Computed values

[PET-OMAD-S (machine-learned potential)] rocksalt lanthanum monosulphide, at 1.5 GPa: volume = 24.3 Å³/atom; vs observed: LaS (Fm-3m) at ambient pressure: volume = 24.24 Å³/atom (diffraction)
[DFT (PBEsol)] rhombohedral ordered In₀.₆Al₀.₄P (space group R3m, #160), +2.4% uniaxial strain along [0001]: volume = 23.7 Å³/atom
[DFT (PBEsol)] tetragonal ordered In₀.₁₂₅Ga₀.₆₂₅Sc₀.₂₅N (space group P4̄2m, #111), -1% uniaxial strain along [001]: volume = 12.5 Å³/atom
[PW91] tetragonal IrRu (space group P4/mmm, #123), +1.5% biaxial strain in the (001) plane: volume = 14.4 Å³/atom
[DFT (PBE)] orthorhombic Zr₂HfPb₃O₉ (space group Cmmm, #65): volume = 14.6 Å³/atom
[PET-MAD-S 1.6 (machine-learned potential)] orthorhombic titanium orthosilicate (TiSiO₄) (space group Cmmm, #65): volume = 9.1 Å³/atom
[MACE-MPA-0 (machine-learned potential)] NbIr2 (space group P6422), at 4.5 GPa: volume = 15.7 Å³/atom
[MACE-MPA-0 (machine-learned potential)] monoclinic NbW₂CN₂ (space group Pm, #6): volume = 11.2 Å³/atom